Computed values

At the SevenNet-l3i5+D3(BJ) (machine-learned potential) level, a free-standing 2D crystal of Sb2S3 in P21/m (1 layer) shows a cleavage energy E_cl of 0.5 J m⁻².
At the r²SCAN level, Ba5Sb2O2 in C2/m shows an atomic volume of 34 A^3/atom.
At the r²SCAN level, VWGe4 in C2/m shows a DOS within ~0.2 eV of E_F of 0.360 states/eV per atom.
According to PET-OMat-S (machine-learned potential), Fe2NiAs in I4/mmm has a lowest ω_opt(Γ) (< 0 if imaginary) of 131.5 cm⁻¹.
According to r²SCAN, a film with its surfaces parallel to the (10-10) planes of Y4PdZn2Al (about 7 Å thick ({211} on the underlying cubic axes), with Sn for the outermost Al) has a WF of 3.2 eV.
At the HISS level, CaYAgS3 in P21/m shows a calculated smallest direct gap of 2.444 eV and a direction-averaged hole mass m_h (harmonic mean) of 0.573 m₀.
At the HSE level, the point defect Bi_S (site 2 of 3) in SnGeS3 in P21/c (1 in 24) shows a calculated E_LUMO − E_HOMO of 0.969 eV, a total spin magnetic moment of the cell of 1 μ_B and a maximum spin magnetic moment on a single atom of 0.232 μ_B.
At the PBEsol+DMFT level, Hf2Ti2Al3 in Cmmm shows a maximum long-time d-shell magnetic moment in the paramagnetic phase of 0.203 μ_B, a largest instantaneous d-electron local moment of 1.634 μ_B and a quasiparticle mass enhancement of 1.147.
According to MACE-MPA-0 (machine-learned potential), Sm2Ti2O5S2 in I4/mmm has an atomic volume of 16 A^3/atom. In experiments on it, the volume is 15.22 Å³/atom (diffraction).
According to r²SCAN, Si11C3 in Cm has a length of lattice vector a of 6.076 angstrom, a cell length b of 3.508 angstrom and a cell parameter along the c axis of 20.98 angstrom.
According to PBEsol+DMFT, a neutral Al interstitial in MnCo2Al4 in R-3m (42-atom cell) has a maximum long-time d-shell magnetic moment in the paramagnetic phase of 2.520 μ_B and a largest instantaneous d-electron local moment of 2.881 μ_B.
At the HSE06+D3(BJ) level, SnSSe in Pmc21 (remark: doubtful: it includes the strain energy of another functional's geometry) shows a formation energy per atom of -0.5 eV per atom.